Simulation summary

Formula & Space group & System & Functional & Remark & Result & experiment \\
\hline
C15 Al$_2$Ca & - & - & PBEsol & - & Poisson's ratio (Hill average) 0.197; longitudinal speed of sound in a polycrystal 6.924 km/s; transverse speed of sound in a polycrystal 4.253 km/s; elastic Debye temperature 507.1 K & - \\
NaCl-type lithium iodide & - & - & PBEsol & - & Poisson's ratio (Hill average) 0.229; longitudinal speed of sound in a polycrystal 3.170 km/s; transverse speed of sound in a polycrystal 1.879 km/s; elastic Debye temperature 210.0 K & Poisson's ratio 0.264 (single crystal, 300 K), longitudinal speed of sound 2.85 km/s (298 K), transverse speed of sound 1.608 km/s (isotropic speed), Debye temperature 176 K (from elastic constants) \\
diamond cubic silicon & - & - & r²SCAN & - & Poisson's ratio (Hill average) 0.210; Vickers hardness (empirical estimate) 10.48 GPa; longitudinal speed of sound in a polycrystal 9.033 km/s; transverse speed of sound in a polycrystal 5.471 km/s; elastic Debye temperature 662.0 K & Poisson's ratio 0.28 (diamond cubic, 300 K, (100) orientation), microindentation hardness 11.27 GPa, longitudinal speed of sound 8.43 km/s (approximate), transverse speed of sound 5.3 km/s (cubic), Debye temperature 658 K (value at 0 K) \\
Pb2V2O7 & Fd-3m & - & PBE & - & Poisson's ratio (Hill average) 0.294; longitudinal speed of sound in a polycrystal 5.763 km/s; transverse speed of sound in a polycrystal 3.111 km/s; elastic Debye temperature 444.2 K & - \\
zinc blende gallium nitride & #216 & - & PBEsol+D3(BJ) & - & Poisson's ratio (Hill average) 0.272; Vickers hardness (empirical estimate) 15.99 GPa; longitudinal speed of sound in a polycrystal 7.378 km/s; transverse speed of sound in a polycrystal 4.131 km/s; elastic Debye temperature 611.8 K & Knoop hardness 1830 kgf/mm², or 17.95 GPa (zincblende); GaN (P63mc): Poisson's ratio 0.18 (single crystal, 298 K), transverse speed of sound 4.444 km/s (single crystal, average of measured single-crystal elastic constants); GaN (wurtzite, P63mc): longitudinal speed of sound 8 km/s, Debye temperature 600 K \\
Cd$_2$Zr & #227 & - & PBEsol & - & Poisson's ratio (Hill average) 0.294; longitudinal speed of sound in a polycrystal 4.413 km/s; transverse speed of sound in a polycrystal 2.384 km/s; elastic Debye temperature 289.2 K & - \\
cubic aluminum antimonide & - & - & PBEsol & - & Poisson's ratio (Hill average) 0.271; Vickers hardness (empirical estimate) 4.392 GPa; longitudinal speed of sound in a polycrystal 4.683 km/s; transverse speed of sound in a polycrystal 2.623 km/s; elastic Debye temperature 282.2 K & Poisson's ratio 0.33 (zincblende), Knoop hardness 4 GPa, longitudinal speed of sound 4.91 km/s, transverse speed of sound 2.84 km/s, Debye temperature 292 K \\
cubic barium stannate & #221 & - & PBEsol & - & Poisson's ratio (Hill average) 0.234; longitudinal speed of sound in a polycrystal 6.274 km/s; transverse speed of sound in a polycrystal 3.696 km/s; elastic Debye temperature 505.7 K & Poisson's ratio 0.221 (polycrystal, 95% dense, ultrasonic pulse-echo), longitudinal speed of sound 6.373 km/s (polycrystal, 95% dense, ultrasonic pulse-echo), transverse speed of sound 3.814 km/s (polycrystal, 95% dense, ultrasonic pulse-echo), Debye temperature 497 K (cubic, single crystal, calorimetric, undoped, flux-grown, specific heat) \\
CuMg$_3$O$_4$ & #221 & - & LDA & - & Poisson's ratio (Hill average) 0.222; longitudinal speed of sound in a polycrystal 8.669 km/s; transverse speed of sound in a polycrystal 5.184 km/s; elastic Debye temperature 819.9 K & - \\
alpha-germanium & - & - & PBE & - & Poisson's ratio (Hill average) 0.198; Vickers hardness (empirical estimate) 6.774 GPa; longitudinal speed of sound in a polycrystal 4.859 km/s; transverse speed of sound in a polycrystal 2.982 km/s; elastic Debye temperature 340.1 K & Poisson's ratio 0.207 (isotropic average of measured elastic constants), microindentation hardness 7.644 GPa, longitudinal speed of sound 5.5 km/s (single crystal), transverse speed of sound 3.207 km/s (cubic, 0 K), Debye temperature 374 K (compiled low-temperature limit) \\
cubic perovskite potassium manganese fluoride & #221 & - & r²SCAN & not the ground state & Poisson's ratio (Hill average) 0.311; longitudinal speed of sound in a polycrystal 5.856 km/s; transverse speed of sound in a polycrystal 3.066 km/s; elastic Debye temperature 417.3 K & Poisson's ratio 0.294 (cubic perovskite, 298 K, Hill average of single-crystal elastic constants, ultrasonic pulse), longitudinal speed of sound 5.581 km/s (perovskite, single crystal, 298 K, Hill average of single-crystal constants, ultrasonic pulse), transverse speed of sound 3.014 km/s (perovskite, single crystal, 298 K, Hill average of single-crystal constants, ultrasonic pulse), Debye temperature 408.7 K (cubic perovskite, 298 K, from elastic constants, from room-temperature elastic constants, Hill average, ultrasonic pulse) \\
SrZrO3 & Pm-3m & at 5 GPa & PBEsol & - & Poisson's ratio (Hill average) 0.268; longitudinal speed of sound in a polycrystal 7.625 km/s; transverse speed of sound in a polycrystal 4.292 km/s; elastic Debye temperature 595.0 K & SrZrO3 (Pnma) at ambient pressure: Poisson's ratio 0.25 \\
zinc blende tin carbide & - & - & PBE & - & Poisson's ratio (Hill average) 0.197; Vickers hardness (empirical estimate) 13.17 GPa; longitudinal speed of sound in a polycrystal 5.978 km/s; transverse speed of sound in a polycrystal 3.672 km/s; elastic Debye temperature 471.4 K & - \\
RuTiTe & #216 & on the lattice of TiFeTe & PBEsol & - & Poisson's ratio (Hill average) 0.382; longitudinal speed of sound in a polycrystal 6.320 km/s; transverse speed of sound in a polycrystal 2.763 km/s; elastic Debye temperature 366.1 K & - \\
spinel cadmium indate & #227 & - & PBE & - & Poisson's ratio (Hill average) 0.343; longitudinal speed of sound in a polycrystal 5.288 km/s; transverse speed of sound in a polycrystal 2.584 km/s; elastic Debye temperature 354.3 K & - \\
zinc blende cadmium sulfide & #216 & - & PBE & - & Poisson's ratio (Hill average) 0.354; longitudinal speed of sound in a polycrystal 4.086 km/s; transverse speed of sound in a polycrystal 1.943 km/s; elastic Debye temperature 219.3 K & CdS (P63mc): Poisson's ratio 0.38; CdS (hexagonal, point group 6mm, P63mc): longitudinal speed of sound 4500 m/s (single crystal, extensional mode), transverse speed of sound 1800 m/s, or 1.8 km/s (single crystal, shear mode); CdS (wurtzite, P63mc): Debye temperature 215 K (calorimetric, low-temperature limit) \\
CsCl-type AgLi & #221 & - & r²SCAN & - & Poisson's ratio (Hill average) 0.374 & - \\
LaLiCs$_2$F$_6$ & #225 & - & PBEsol & - & Poisson's ratio (Hill average) 0.352; longitudinal speed of sound in a polycrystal 3.200 km/s; transverse speed of sound in a polycrystal 1.529 km/s; elastic Debye temperature 195.9 K & - \\
zinc-blende GaSb & F-43m & - & r²SCAN & - & Poisson's ratio (Hill average) 0.247; Vickers hardness (empirical estimate) 4.811 GPa; longitudinal speed of sound in a polycrystal 4.149 km/s; transverse speed of sound in a polycrystal 2.405 km/s; elastic Debye temperature 259.1 K & Poisson's ratio 0.3 (sphalerite), Knoop hardness 448 kgf/mm² (single crystal), longitudinal speed of sound 4.26 km/s (298 K), transverse speed of sound 2.52 km/s, Debye temperature 266.1 K (zincblende, from elastic constants, referred to 0 K) \\
alpha-quartz germanium dioxide & #152 & - & PBE & doubtful & Poisson's ratio (Hill average) 0.222 & GeO2 (amorphous): Poisson's ratio 0.21 \\
rock salt hafnium nitride & #225 & - & PBE & - & Poisson's ratio (Hill average) 0.255; longitudinal speed of sound in a polycrystal 5.941 km/s; transverse speed of sound in a polycrystal 3.408 km/s; elastic Debye temperature 497.1 K & Poisson's ratio 0.28 (sound velocity), Debye temperature 421 K (B1, calorimetric, computed per mole of metal atoms only, low-temperature specific heat) \\
GaMg$_3$P & #221 & - & RPBE & - & Poisson's ratio (Hill average) 0.300; longitudinal speed of sound in a polycrystal 5.169 km/s; transverse speed of sound in a polycrystal 2.762 km/s; elastic Debye temperature 318.3 K & - \\
rock-salt InN & Fm-3m & - & SCAN & - & Poisson's ratio (Hill average) 0.260; longitudinal speed of sound in a polycrystal 6.376 km/s; transverse speed of sound in a polycrystal 3.631 km/s; elastic Debye temperature 517.7 K & InN (P63mc): Debye temperature 660 K (calorimetric, fit over narrow temperature range, heat capacity Debye fit) \\
cubic perovskite cesium cadmium bromide & #221 & - & r²SCAN & - & Poisson's ratio (Hill average) 0.291; longitudinal speed of sound in a polycrystal 3.200 km/s; transverse speed of sound in a polycrystal 1.736 km/s; elastic Debye temperature 177.7 K & - \\